crystal	symmetry	case	theory	result	observed
In2ZrF6	P-3m1, trigonal	-3.6% (0001) biaxial strain, out-of-plane dimension fixed	optB88-vdW	calculated minimum direct band gap 3.866 eV	-
RbLi2As	R-3m, rhombohedral	-	HSE06	calculated minimum direct band gap 1.062 eV; harmonic mean of the directional hole effective masses 0.387 m_e	-
ordered In0.5Ga0.5Sb	P-4m2, tetragonal	strained +3.6% in shear between [110] and [001]	PBE0	calculated minimum direct band gap 0.759 eV	unstrained In0.5Ga0.5Sb (alloy, F-43m): band gap = 0.43 eV
Fr2KLuI6	Fm-3m, cubic	-	HISS	calculated minimum direct band gap 4.859 eV	-
BeZnGe2N4	I-4, tetragonal	-	HSE06	calculated minimum direct band gap 3.863 eV; harmonic mean of the directional hole effective masses 0.522 m_e	-
BaAl2O4	C2, monoclinic	ε_[001] = -3.6%, uniaxial	HISS	calculated minimum direct band gap 7.010 eV	BaAl2O4 (P63): optical gap = 6.5 eV (roughly, at 10 K, by ultraviolet excitation spectroscopy, on a powder)
BN	F-43m	-	DD-r2SCANH	calculated minimum direct band gap 11.64 eV	BN (hexagonal (layered), P63/mmc): smallest direct gap = 6.42 eV (film, 300 K, photocurrent excitation spectroscopy)
ordered Cd0.5Zn0.5S	P6_3mc, hexagonal	-	TASK	calculated minimum direct band gap 2.904 eV	-
KLiSe	P4/nmm, tetragonal	-	PBE0@PBE	calculated minimum direct band gap 4.338 eV	-
Ga2In3As3Sb2	Imm2	-	HSE06	calculated minimum direct band gap 0.180 eV	-
ordered Li0.5Rb0.5NaS	P4mm, tetragonal	-	HSE06	calculated minimum direct band gap 2.996 eV	-
ordered Zn0.5Cd0.5S0.5Se0.5	Cm, monoclinic	-	GW (G0W0@HSE06)	calculated minimum direct band gap 2.547 eV	Zn0.5Cd0.5S0.5Se0.5 (wurtzite, P63mc): band gap = 2.43 eV (film, 300 K, optical transmission)
ScZnRhO4	Imma	-0.75% biaxial strain in the (100) plane	HSE06	calculated minimum direct band gap 2.695 eV	-
ordered Cd0.8Zn0.2S0.2Te0.8	R3m, rhombohedral	(11-20) in-plane biaxial strain of -0.5%	r²SCAN	calculated minimum direct band gap 0.770 eV	-
Cs2Ga2As2O	C2/m, monoclinic	strained +2.25% in shear between [100] and [010]	HSE06	calculated minimum direct band gap 1.751 eV; E(ε) − E(0) 0.998 meV/atom; shear component of the stress tensor 0.526 GPa	-
SrHfIrAl	F-43m, cubic	-	B3PW91	calculated minimum direct band gap 2.184 eV; median photon energy of the optical transitions 3.282 eV	-